crystal, space group, system, functional, volume [Å^3/atom], measured
CdSiCS, "P3m1, #156", -1% [0001] uniaxial strain, GGA-PBEsol, 15.3, -
rock-salt GeSe, "Fm-3m, #225", -, PBE+SOC, 22.7, GeSe (Pnma): volume 22.57 Å³/atom (diffraction)
Ir3AuAlB7, Pm, -, PET-OMat-S (machine-learned potential), 10.7, -
Pb2SnS2Se, Imm2, -3% biaxial strain in the (001) plane, GGA-PBEsol, 24.9, -